{"formula": "BaSrTi2O6", "sg": "Cm", "xc": "DFT (PBEsol)", "cell volume per atom [A^3/atom]": 12.3}
{"formula": "SrHfSbBi", "sg": "R3m", "xc": "DFT (PBEsol)", "cell volume per atom [A^3/atom]": 29.8}
{"formula": "BPSO3", "sg": "#1", "xc": "MACE-MPA-0 (machine-learned potential)", "cell volume per atom [A^3/atom]": 13.3}
{"formula": "YAgMg", "sg": "P-62m", "xc": "r2SCAN meta-GGA", "cell volume per atom [A^3/atom]": 23.4, "expt.": "volume = 23.37 Å³/atom (diffraction)"}
{"formula": "α-PbO2-type SnO2", "sg": "Pbcn", "xc": "DFT-LDA", "cell volume per atom [A^3/atom]": 11.9, "expt.": "SnO2 (P42/mnm): volume = 11.92 Å³/atom (diffraction)"}
{"formula": "ScIn3Ga2Al2O12", "sg": "#146", "xc": "DFT (PBE)", "cell volume per atom [A^3/atom]": 10.9}
{"formula": "PbZnS2", "sg": "#8", "xc": "DFT (PBEsol)", "cell volume per atom [A^3/atom]": 24.2}
{"formula": "galena (PbS)", "sg": "#225", "xc": "DFT (PBE)", "cell volume per atom [A^3/atom]": 27.1, "expt.": "volume = 25.86 Å³/atom (120 K, diffraction)"}
{"formula": "In4AlAs2P2Sb", "sg": "#5", "xc": "PBEsol+D3", "cell volume per atom [A^3/atom]": 26.9}
{"formula": "In4Ga2AsP5", "sg": "Cm", "xc": "DFT (PBEsol)", "remark": "doubtful: it relaxed to a cell whose proportions differ from the given one's by over 8%", "cell volume per atom [A^3/atom]": 23.9}
{"formula": "AuCuAl4", "sg": "#97", "xc": "DFT (PBEsol)", "cell volume per atom [A^3/atom]": 16.0}
{"formula": "SnPb5S4Se2", "sg": "Cmmm", "xc": "MACE-MPA-0 (machine-learned potential)", "cell volume per atom [A^3/atom]": 27.9}